DFT results

beryllonite (sodium beryllium phosphate) (P2₁/c, monoclinic) | r2SCAN+D3 | heat of formation -2.70 eV atom⁻¹
LiFePO4 (Pnma) | r2SCAN+D4 | spin magnetic moment of Fe 3.39 μB [expt.: ordered moment = 4.09 μB (olivine, orthorhombic, for Fe, quoted from earlier work)]
triuranium silicide (U₃Si) (I4/mcm, tetragonal) | optB88-vdW | magnetic moment 0.00 μB per atom
HgCl (I4/mmm) | r2SCAN+D4 (remark: the highest polar mode's) | Γ-point TO mode frequency 228 cm⁻¹
AlB2-type chromium diboride | vdW-DF-cx (remark: in its own antiferromagnetic order) | magnetic moment 0.00 μB per atom
HoIr (Pm-3m) | revPBE | atomic volume 20.2 A^3/atom [expt.: volume = 19.36 Å³/atom (diffraction)]
forsterite (dimagnesium silicate) (Pnma, orthorhombic) | r2SCAN+D3 | atomic volume 10.2 A^3/atom [expt.: volume = 10.37 Å³/atom (295 K, diffraction)]
europium(III) vanadate (EuVO₄) (I4₁/amd, tetragonal) | revPBE+D3 | atomic volume 14.2 A^3/atom
cubic europium(II) titanate | BLYP | cell length a 3.966 Å [expt.: a = 3.897 Å (perovskite type)]
calcium magnesium disilicate diopside | PBE+D3 | high-frequency dielectric constant ε∞ 3.02
dhcp La (P63/mmc) | HSE06 | cell length a 3.814 Å | c-axis length 12.269 Å [expt.: a = 3.77 Å (hex, 298 K)]
hexagonal Sc3In (P63/mmc) | r2SCAN+D3 | atomic volume 22.7 A^3/atom [expt.: volume = 23.13 Å³/atom (diffraction)]
A15 Nb₃Au | vdW-DF-cx | spin magnetic moment of Nb 0.00 μB
demicheleite-(I) (bismuth thioiodide) | OFR2 | atomic volume 30.8 A^3/atom [expt.: volume = 29.62 Å³/atom (diffraction)]
monoclinic CuF2 (P21/c) | r2SCAN+D4 | atomic volume 11.4 A^3/atom [expt.: volume = 11.45 Å³/atom (diffraction)]
palladium(II) iodate (Pd(IO₃)₂) (Pbca, orthorhombic) | rVV10 | cell length a 5.788 Å | cell parameter along the b axis 6.053 Å | c-axis length 15.325 Å [expt.: a = 5.839, b = 6.037, c = 15.071 Å (293 K, diffraction, on the paper's own axes)]